PbGeP2 (P3m1, #156), (0001) in-plane biaxial strain of -1.2% by r2SCAN+D3(BJ) => computed lowest direct bandgap 0.783 eV
W2MoO9 (Cmmm), +2% biaxial strain in the (001) plane by HSE06@PBE => computed lowest direct bandgap 2.418 eV
ScSbSe2Te, nanosheet by DFT-PBEsol => computed lowest direct bandgap 1.287 eV
InSc5Y2N8 (Cmmm, #65) by hybrid DFT (HSE06) => computed lowest direct bandgap 1.502 eV
Al2GaN3 (P3m1, #156), (11-20) in-plane biaxial strain of -1% by HSE06@PBE => computed lowest direct bandgap 4.432 eV; vs expt.: Al2GaN3 (alloy, P63mc): band gap = 4.87 eV (film, optical transmittance and reflectance)
AlScIn2N4 (Cm, #8), in the unit cell of In2GaAlN4 by LAK => computed lowest direct bandgap 2.232 eV
Sb2Se2Te, nanosheet, biaxial strain ε∥ = -1.5% by DFT (r2SCAN) => computed lowest direct bandgap 1.163 eV
SnZr3O8 (Pm-3m, #221) by hybrid DFT (HSE06) => computed lowest direct bandgap 1.971 eV
Ge4S2SeTe (Pm, #6), (001) in-plane biaxial strain of -1% by PBE0@PBE => computed lowest direct bandgap 1.752 eV
In2CaSbP (P63mc, #186), in the unit cell of CaIn2AsP by PBE+D4 (remark: doubtful: the gap is so narrow that the bands may be crossed or inverted) => computed lowest direct bandgap 0.296 eV
ordered Mg0.6Zn0.4O (R-3m, #166), uniaxial strain ∥ [0001]: +3% by DFT-PBEsol => computed lowest direct bandgap 2.639 eV
ferroelectric LiTaO3 (R3c) by DFT (LDA) => computed lowest direct bandgap 3.758 eV; vs expt.: smallest direct gap = 4.9 eV (298 K)
ordered Mg0.4Zn0.6S (R3m, #160) by AM05 => computed lowest direct bandgap 2.495 eV
Ga2InN3 (Immm) by DFT-PBE => computed lowest direct bandgap 0.583 eV
GeSi2N4 (Pm, #6), uniaxial strain ∥ [010]: -3% by HSE06@PBE => computed lowest direct bandgap 5.340 eV
Ga2InPAs2 (Imm2, #44) by HSE06@PBE => computed lowest direct bandgap 1.064 eV
LuScTa2O8 (P2), -2.25% biaxial strain in the (001) plane by r2SCANh => computed lowest direct bandgap 5.640 eV
caustic soda (Pbcm, #57), (010) in-plane biaxial strain of -0.75% by HSE06@PBE => computed lowest direct bandgap 5.288 eV
TiBi2MgO6 (R-3, #148), (0001)-plane biaxial strain: +3%, cell clamped out of plane by DFT-PBEsol => computed lowest direct bandgap 2.600 eV
ZnSn2O3, nanosheet, biaxial strain ε∥ = +4% by DFT-PBE => computed lowest direct bandgap 2.129 eV
MgO (Fm-3m) by PBE0 => computed lowest direct bandgap 6.959 eV; vs expt.: band gap = 7.7 eV (rock salt)
InSc4YN6 (Amm2, #38), (001) in-plane biaxial strain of -2.4% by DFT-PBEsol => computed lowest direct bandgap 0.973 eV
InF3 (Pm-3m), on the lattice of ScF3 by PBE0 => computed lowest direct bandgap 8.177 eV; vs expt.: unstrained InF3 (R-3c): band gap = 8.2 eV
indium(II) telluride (P63/mmc, #194), (0001)-plane biaxial strain: -3.6%, cell clamped out of plane by HSE06@PBE => computed lowest direct bandgap 1.461 eV; vs expt.: InTe (P63/mmc): band gap = 1.8 eV (film, 2 layers, scanning tunnelling spectroscopy)